Q: What does HSEsol give for Ti<sub>2</sub>SrBaO<sub>6</sub> (space group P4/mmm) (under 3 GPa)?
A: The computed smallest direct gap is 3.240 eV.
As measured, Ti2SrBaO6 (alloy, Pm-3m) has a smallest direct gap of 3.96 eV (film, optical transmittance).

Q: What does PBE0 give for GeCO<sub>4</sub> (space group F-43m)?
A: The computed smallest direct gap is 6.220 eV.

Q: What does HSEsol give for a 2D sheet of ordered MoS<sub>0.5</sub>Se<sub>1.5</sub> (uniaxially strained in-plane by +1%, normal to a shortest lattice vector)?
A: The computed smallest direct gap is 2.094 eV.

Q: What does LAK give for TiSrO<sub>3</sub> (space group P4mm) (under 20 GPa)?
A: The computed smallest direct gap is 2.972 eV.
In experiments on TiSrO3 (cubic perovskite) at ambient pressure, the smallest direct gap is 3.75 eV (Γ-Γ).

Task: estimate the WC result for ScTlF<sub>4</sub> (space group P4/mmm) (uniaxial strain ε = +1% along [001]).
Answer: computed smallest direct gap 4.447 eV

Task: estimate the PBE0 result for half-Heusler SnPtHf (keeping the TiPtSn lattice).
Answer: computed smallest direct gap 3.237 eV

Q: What does r²SCAN+D3(BJ) give for B2NP (space group P-6m2)?
A: The computed smallest direct gap is 0.585 eV.

Q: What does revPBE give for MgSrOS (space group R3m)?
A: The computed smallest direct gap is 2.424 eV.

Task: estimate the HSE06@PBE result for cubic BaF2 (space group Fm-3m).
Answer: computed smallest direct gap 8.732 eV
Measurements on BaF2 (Fm-3m) find a smallest direct gap of 11.0 eV (far-UV reflectance).

Task: estimate the r2SCAN meta-GGA result for CdZn4S5 (space group I-4m2).
Answer: computed smallest direct gap 2.199 eV
In experiments on CdZn4S5 (alloy, F-43m), the band gap is 3.25 eV (film, 190 nm, optical absorption).

Q: What does DFT (PBEsol) give for TaSb<sub>2</sub>VO<sub>10</sub> (space group Amm2)?
A: The computed smallest direct gap is 1.345 eV.

Q: What does HSE06@PBE give for BiSbO4 (space group Cmmm) (at 4 GPa)?
A: The computed smallest direct gap is 3.151 eV.

Task: estimate the TASK result for chalcopyrite AgInSe2 (space group I-42d).
Answer: computed smallest direct gap 0.951 eV
In the lab, it shows a band gap of 1.24 eV (chalcopyrite, 300 K).

Q: What does r²SCAN+D3(BJ) give for Ga3AlN4 (space group P-43m) (+1% uniaxial strain along [111], other dimensions held)?
A: The computed smallest direct gap is 2.632 eV.
As measured, Ga3AlN4 (alloy, P63mc) has a band gap of 3.95 eV (film, 106 nm, 300 K, spectroscopic ellipsometry).

Task: estimate the HSE06@PBE result for InAl5As6 (space group Pmm2) (on the lattice of GaAl5As6).
Answer: computed smallest direct gap 1.849 eV

Q: What does HSE06 hybrid DFT give for Sr4ZrTi3O12 (space group Pmmm) (at 2 GPa)?
A: The computed smallest direct gap is 3.666 eV.

Task: estimate the r2SCAN meta-GGA result for ZnCd<sub>3</sub>S<sub>3</sub>Se (space group R3m).
Answer: computed smallest direct gap 1.535 eV

Task: estimate the SCAN result for ordered CdSe<sub>0.5</sub>Te<sub>0.5</sub> (space group P3m1).
Answer: computed smallest direct gap 0.475 eV

Task: estimate the PBE+U result for BiCs<sub>2</sub>SbO<sub>4</sub> (space group C2).
Answer: computed smallest direct gap 2.308 eV

Q: What does HSE06@PBE give for SnMgO<sub>2</sub> (space group P2<sub>1</sub>/m) (sheared by +2.4% between the [001] and [010] axes)?
A: The computed smallest direct gap is 3.144 eV.

Task: estimate the DFT (PBEsol) result for In<sub>2</sub>BiLuO<sub>6</sub> (space group P-3m1).
Answer: computed smallest direct gap 1.901 eV

Q: What does HSE06 hybrid DFT give for YSc6InN8 (space group Cmmm)?
A: The computed smallest direct gap is 1.483 eV.

Task: estimate the PBE0 result for SnAl<sub>2</sub>CdO<sub>6</sub> (space group P-3m1) (biaxial ε<sub>∥</sub> = +0.75%, (0001) plane).
Answer: computed smallest direct gap 1.056 eV

Task: estimate the DFT (PBE) result for Bi<sub>2</sub>Mn<sub>2</sub>Ba (space group I4/mmm) (biaxial ε<sub>∥</sub> = +2.4%, (100) plane) (remark: doubtful: the gap is so narrow that the bands may be crossed or inverted).
Answer: computed smallest direct gap 0.195 eV

Task: estimate the B3LYP result for CdZnSeTe (space group I-4m2).
Answer: computed smallest direct gap 1.424 eV

Task: estimate the DFT-LDA result for Ca2BiTaO6 (space group I4/m) (at 5 GPa).
Answer: computed smallest direct gap 2.385 eV

Q: What does HSE06 hybrid DFT give for SnTiBa<sub>2</sub>O<sub>6</sub> (space group P4/mmm) (biaxial ε<sub>∥</sub> = +4.5%, (001) plane)?
A: The computed smallest direct gap is 2.717 eV.

Task: estimate the PBE0@PBE result for Li2GeS3 (space group Cmc21).
Answer: computed smallest direct gap 4.548 eV

Task: estimate the DFT (PBEsol) result for ZnCdMg<sub>6</sub>O<sub>8</sub> (space group P2/m) (biaxial ε<sub>∥</sub> = +1%, (010) plane).
Answer: computed smallest direct gap 2.625 eV

Task: estimate the r²SCAN+D4 result for monoclinic CuGaSiO₄ (space group Cc) (-0.5% equibiaxial strain in (001)).
Answer: computed smallest direct gap 1.250 eV

Q: What does GW (G₀W₀@PBE) give for ordered Sn<sub>0.5</sub>Ge<sub>0.5</sub>Te (space group Cm) (biaxial ε<sub>∥</sub> = +2.25%, (001) plane) (remark: doubtful: the step to a band edge, which was taken from another method's bands, may not hold here)?
A: The computed smallest direct gap is 0.414 eV.

Task: estimate the PBE0 result for GaB3P4 (space group Cm).
Answer: computed smallest direct gap 2.300 eV